Simulation summary

Crystal; Symmetry; System; Method; Remark; Result; observed
NbOBrI2; C2/m; (010) plane strained biaxially by -1%; HSE06+D3(BJ); -; calculated E_gap 1.43 eV; -
C11H12FIN4O3; P1; 0.5 GPa; rVV10; -; V/N 9.5 A^3/atom; C11H12FIN4O3 (P1) at ambient pressure: volume 10.30 Å³/atom (293 K, diffraction)
OsIn3; P4_2/mnm; -; HSEsol; -; calculated E_gap 0.73 eV; -
Zr2Fe2GeSb; I-42d; spins alternating (001) planes; PBEsol; -; magnetization M 0.00 μB/atom; -
Fe7Ni; P2/m; -; HSE12s; -; calculated E_gap 0.00 eV; -
TaZr2TiN2; Amm2; -; PBEsol; -; electronic density of states near the Fermi level (within about 0.2 eV) 0.438 states/eV per atom; -
Ta4RhSi; I422; -; PBEsol; -; heat of formation -0.45 eV atom⁻¹; -
Pd7Pb; Fm-3m; 4 GPa; r2SCAN; -; electronic density of states near the Fermi level (within about 0.2 eV) 1.147 states/eV per atom; -
L12 TiPd3; Pm-3m; (111) plane strained biaxially by -1%; HSE06; -; "electronic density of states near the Fermi level (within about 0.2 eV) 0.248 states/eV per atom; mean carrier speed at the Fermi energy 4.064 10⁵ m/s"; -
Mg2InSbO6; R3; [0001] axis strained uniaxially by -2%; TASK; -; calculated lowest direct band-gap energy E_dir 4.262 eV; -
CoNi2Ga; P4/mmm; (001) plane strained biaxially by -1%; SevenNet-l3i5 (machine-learned potential); -; lowest q = 0 optical phonon frequency ν_opt (minus sign if imaginary) 143.7 cm-1; -
MnCu2SO6; R3; -; PBEsol; doubtful; "ρ_calc 5.424 g cm⁻³; average distance from each atom to its closest neighbor 1.793 Å; cell parameter a 4.970 Å; c-axis lattice parameter 13.31 Å; avg. NN distance at the S site (6 neighbors) 1.706 Å"; -
FeOCl (iron oxychloride); -; ultrathin sheet; HSEsol; not the ground state; calculated E_gap 2.54 eV; -
AgSbS2 (silver antimony sulfide); Pnma; (010) plane strained biaxially by -0.5%; PBEsol; -; "reciprocal of the direction-averaged inverse hole effective mass 1.378 m_e; E(ε) − E(0) 0.304 meV/atom; average of the two in-plane principal stresses (tension taken as positive) -0.383 GPa"; -
DyRuNi; Imma; -2.4% biaxial strain in the (100) plane; PBEsol; -; V/N 15.5 A^3/atom; -
Eu6Pt2Au; P-31m; -; LDA (VWN); -; magnetization M 4.65 μB/atom; -
YAu4Ga; Cmmm; -; PET-OMat-S (machine-learned potential); -; V/N 20.1 A^3/atom; -
Co2InAg3Cu4; Amm2; -; HSE06; -; "electronic density of states near the Fermi level (within about 0.2 eV) 0.295 states/eV per atom; spin polarization around the Fermi energy -9.14 %; highest spin moment of any atom 1.949 Bohr magnetons"; -
Mg2BeZn2Te5; I-4m2; -; MN15; -; calculated lowest direct band-gap energy E_dir 3.797 eV; -
Li2CaNb2O7; I4/mmm; -; SevenNet-0 (machine-learned potential); -; "C44 58.01 GPa; Poisson's ratio ν_H in the Hill approximation 0.241; v_L (polycrystal) 6.750 km s⁻¹; transverse wave speed c_T in a polycrystalline solid 3.941 km s⁻¹; θ_D^el 564.7 K"; -
Cs2ZnCl3F2; Amm2; -; PBEsol; -; V/N 26.1 A^3/atom; -
Sb4SiSe8; F-43m; -; r2SCAN; -; reciprocal of the direction-averaged inverse hole effective mass 0.557 m_e; -
C24H56BiI9N4; P-1; [010] axis strained uniaxially by -1.5%; HISS; -; electron effective mass m* 4.87 m_e; -
Hf5Ge3; P6_3/mcm; -; PBEsol; -; V/N 18.5 A^3/atom; -
Ti4CrPt3; P4/mmm; -; PBEsol; -; V/N 14.7 A^3/atom; -
GaSb3S2Se2Te2; Cm; -; r2SCAN+D3(BJ); -; reciprocal of the direction-averaged inverse hole effective mass 0.402 m_e; -
Y2Ni4AlSi3; P-4m2; -; PET-OMat-S (machine-learned potential); -; heat of formation -0.82 eV atom⁻¹; -
Cs4CdZnGe2; C2/m; -; MACE-MPA-0 (machine-learned potential); without LO-TO splitting; highest Γ-point phonon frequency 211 cm-1; -
Zr3RuZn2; I4/mmm; I4/mmm ordering, 67% unlike pairs; AM05; -; electronic density of states near the Fermi level (within about 0.4 eV) 0.641 states/eV per atom; -
BeO; P42/mnm; -; r2SCAN; -; electron effective mass m* 0.58 m_e; -
C4H5F2NO2; P2_1/c; 4.5 GPa; r2SCAN+D3(BJ); -; V/N 7.5 A^3/atom; C4H5F2NO2 (P21/c) at ambient pressure: volume 9.49 Å³/atom (293 K, diffraction)
CaZrO3; I4/mcm; -; rigid-ion Morse (force field); -; lowest q = 0 optical phonon frequency ν_opt (minus sign if imaginary) -167.3 cm-1; -